## Zr2CS MAX phase
r²SCAN+rVV10 results
fraction of incident solar radiation absorbed by a flat surface: 46 %
−ε′/ε″ (633 nm): 0.00
optical reflectance for 633 nm light: 48 %

## ThNd3N4 [No. 221]
r²SCAN+rVV10 results
mass density: 8.81 g/cm3
energy relative to competing phases: 17 meV atom⁻¹
DOS at the Fermi level: 0.18 per eV per atom

## NbBr2F2 [Immm]
r²SCAN+rVV10 results
computed electronic band gap: 1.98 eV

## Ni2Ce [No. 139], element: Ni
r²SCAN, initial state alone results
mean initial-state E_B(Ni 2p3/2): 852.67 eV
initial-state ΔE_B of Ni 2p3/2 (max − min over sites): 0.27 eV

## ZrCl3 [No. 193]
rev-vdW-DF2 results
E_form: -1.94 eV per atom
experiment: ZrCl3 (phase not stated): formation enthalpy -179 kcal/mol, or -1.94 eV/atom (single crystal, 298.15 K)

## LuInS2 [R-3m]
r²SCAN, of the electrons alone, at long wavelengths results
Δn: 0.152
refraction index: 2.821

## PdTi2Sb3 [No. 115]
DFT-r2SCAN results
magnetic moment per atom: 0.00 μB/atom

## CdNa6Te4 [No. 111]
r²SCAN+rVV10 results
computed smallest direct band-gap energy E_g,dir: 1.69 eV

## NaCa3N [R3m]
DFT-r2SCAN results
volume per atom: 29.8 Å^3/atom

## SnS [R3m]
DFT-HSE06 results
computed smallest direct band-gap energy E_g,dir: 0.28 eV
experiment: SnS (orthorhombic layered, Pnma): smallest direct gap 1.33 eV (single crystal, 300 K, spectroscopic ellipsometry)

## P8S3 [No. 146]
r²SCAN+rVV10 results
volume per atom: 25.2 Å^3/atom

## BaRa [No. 221]
anisotropic Eliashberg theory in PBEsol results
superconducting critical temperature T_c (anisotropic Migdal–Eliashberg): 0.0 K

## delafossite CuGaO2 [R-3m], gap: HSE06, wavelength: 290, thickness: 500
r²SCAN+rVV10 with independent particles and HSE06's gap, where absorption reaches 1 per μm results
remark: by direct transitions alone, 1.93 eV above the indirect gap
photon energy at α = 1 × 10⁴ cm⁻¹: 4.43 eV

## LaPd3B [Pm-3m]
DFT-r2SCAN results
mass density: 9.20 g/cm3
energy relative to competing phases: 174 meV atom⁻¹
E_coh per atom: 5.04 eV per atom
DOS at the Fermi level: 0.79 per eV per atom

## B2 MgLi
DFT-PBEsol results
resistivity of a square wire of width 8 nm at 300 K: 15.3 μΩ-cm
ρ_ph(300 K) × density: 8.8 μΩ cm g/cm³

## Li5P2 [No. 166]
DFT-r2SCAN results
magnetic moment per atom: 0.00 μB/atom